compound & symmetry & case & experiment & functional & result \\
\hline
monoclinic Au-In compound AuIn4 & C2/m & (1 0 0) slab, 9.1 Å thick layer & - & DFT (PBEsol) & mean density of states in a window of roughly ±0.2 eV centred on EF 0.318 states/eV per atom \\
perovskite SrSnO3 & Pnma & (0 0 1) slab, 11.6 Å thick layer & - & PBEsol+D3(BJ) & electron affinity χ 4.73 eV \\
AlTaO4 & C2/m & - & a = 12.135, b = 3.776, c = 6.449 Å (database entry for the structure in Z. Anorg. Allg. Chem. 596, on the paper's own axes); AlTaO4 (alumotantite, Pbcn): density = 7.47 g/cm³ & DFT (PBE) & lattice constant a 12.28 Å; b-axis lattice constant 3.819 Å; cell length c 6.518 Å; crystal density 6.199 g/cm³; average nearest-neighbor distance 1.884 Å; angle β between the conventional lattice vectors a and c 107.7 deg \\
monoclinic CdGeI4 & Pm & 2D sheet, 1L & - & vdW-DF-C09 & calculated direct gap Eg,dir 2.443 eV \\
hexagonal Pd6Ge2Si & P-62m & - & - & DFT (LDA) & mean density of states in a window of roughly ±0.2 eV centred on EF 0.260 states/eV per atom \\
PtAl2 & - & (110) film, about 8 Å thick, with Ni for the outermost Al & - & DFT (PBEsol) & mean density of states in a window of roughly ±0.2 eV centred on EF 0.702 states/eV per atom \\
HfGeO4 & Cmmm & - & - & DFT (LDA) & lattice constant a 6.454 Å; b-axis lattice constant 6.576 Å; cell length c 3.023 Å \\
trigonal Ge2Sb2Se5 & P-3m1 & 2D sheet, 1L & - & HSE06@PBE & ionization energy 5.40 eV \\